We ran r2SCAN on a (100) thin film of NbWSi4 (about 8 Å thick ({001} on the underlying tetragonal axes)) and found that its E_vac − EF is 4.33 eV.
When Li substituting for Pd in C15 Laves phase BaPd2 [Fd-3m] (1 in 16) is calculated with r2SCAN, the unit-cell parameter a is 8.030 Å, the mean dopant–neighbour distance over the 6 closest atoms is 2.792 Å and the per-atom volume change ΔV/V0 is 0.404 %.
We ran PET-MAD-S 1.6 (machine-learned potential) on the (110) cubic ZnS surface (7.6 Å film) and found that its surface energy is 0.54 J m-2.
When a neutral Pb vacancy in Ca2PbO4 [Pbam] (28-atom cell) is calculated with r2SCAN, the total magnetic moment per cell is 4.001 Bohr magnetons and the highest spin moment of any atom is 0.693 Bohr magnetons.
We ran r2SCAN on a neutral Li interstitial (Li_{i}) in NbPS [Immm, orthorhombic] (30-atom cell) and found that its density of states within about 0.4 eV of the Fermi energy is 0.441 states/eV per atom.
We ran vdW-DF on a Mn substitutional on Fe (MnFe) (13-fold site) in Fe2P [P4/nmm, tetragonal] (25% Mn) and found that its density of states within about 0.4 eV of the Fermi energy is 0.919 states/eV per atom, its spin polarisation of the electronic states near the Fermi level is -50.18 %, its total magnetic moment per cell is 6.779 Bohr magnetons and its highest spin moment of any atom is 2.909 Bohr magnetons.
We ran r2SCAN on a Sn substitutional on Al (SnAl) in GaAlN2 [P3m1, trigonal] (1 in 9) and found that its calculated widest band gap in the vicinity of the Fermi level is 2.912 eV and its calculated occupied-unoccupied gap is 0.000 eV.
We ran PBE+D3(BJ) on a neutral S monovacancy (VS) (next to 3 Nb) in NbWS2Se2 [P3m1, trigonal] (24-atom cell) and found that its density of states within about 0.4 eV of the Fermi energy is 0.304 states/eV per atom.
When BaSr2TiMoO8 [R3m] is calculated with PET-MAD-S 1.6 (machine-learned potential) (remark: doubtful: the cell and its end members may not have kept one structure), the ΔE_mix vs. R3m Ba3TiMoO8 and R3m Sr3TiMoO8 is 10.16 meV atom⁻¹.
We ran LDA on the neutral Cl self-interstitial (Cl_{i}) in Mg3ICl5 [P31m, trigonal] (27-atom cell, from the pure elements) (remark: doubtful: it includes the strain energy of another functional's geometry) and found that its E_form is 1.25 eV.
We ran HSEsol on As substituting for Se in Sn2S3Se [Imm2] (1 in 4) (remark: doubtful) and found that its total magnetic moment per cell is 0.000 Bohr magnetons and its highest spin moment of any atom is 0.000 Bohr magnetons.
We ran LDA on an atomically thin sheet of WS2 [P63/mmc, hexagonal] (1 layer) and found that its E_vac − E_CBM is 4.04 eV. Experimentally, WS2 (R3m) has an electron affinity of 3.62 eV (film, 1 layer, inverse photoemission with UPS).
We ran PBEsol on the (100) RuPd2NiGe2 surface [P4/nmm, tetragonal] (5.5 Å film) and found that its mean nearest-neighbour distance is 2.436 Å, its film thickness t from the outermost nuclear positions is 3.848 Å and its minimum distance between any two atoms is 2.347 Å.
We ran PBEsol on W substituting for Ta in TiNb2TaC4 [P2/m] (1 in 4) and found that its ΔE_sub is 1.49 eV.
We ran LDA on an atomically thin sheet of rhombohedral GeSe [R3m, rhombohedral] (1 layer) (remark: doubtful) and found that its E_vac − E_CBM is 3.95 eV. Measurements on GeSe (Pnma) find an electron affinity of 4.27 eV (ionisation energy less the band gap).
We ran PBE on the (0001) α-quartz SiO2 surface (12.7 Å film) and found that its IP is 8.37 eV. When SiO2 (amorphous) is measured, the ionisation energy is 9.4 eV.
We ran PBE on a neutral Si monovacancy (VSi) in RbAlSiO4 [P63, hexagonal] (42-atom cell) and found that its mean radial shift ⟨Δr⟩ of the defect's first neighbours (negative if inward) is 0.269 Å and its displacement d_max of the most displaced host atom is 0.445 Å.
When HgMg4Te5 [I-4, tetragonal] is calculated with SevenNet-0 (machine-learned potential), the cell volume per atom is 35.0 Å^3/atom.
We ran PBE on the (001) IrCoGeSi surface [P21, monoclinic] (9.6 Å film) and found that its mean nearest-neighbour distance is 2.368 Å, its film thickness t from the outermost nuclear positions is 7.751 Å and its minimum distance between any two atoms is 2.283 Å.
We ran r2SCAN on Cd4ZnHg3Se8 [Cm, monoclinic] and found that its calculated band gap Eg is 0.33 eV.
We ran HSE06 on the (11-20) surface of CuGaSTe [R3m] (6.0 Å film) and found that its calculated band gap Eg is 1.09 eV.
When Ge substituting for P (next to 1 Si and 3 Zn) in ZnSiP2 [R3m] (1 in 14) is calculated with PBE, the density of states within about 0.4 eV of the Fermi energy is 0.253 states/eV per atom.
We ran PET-OMat-S (machine-learned potential) on Ni4GeSi3 [Pm] and found that its E_f is -0.42 eV per atom.
We ran MACE-MPA-0 (machine-learned potential) on a neutral Cd interstitial in Cd2Zn2S3Se [P3m1] (32-atom cell, from the pure elements) and found that its E_form is 1.63 eV.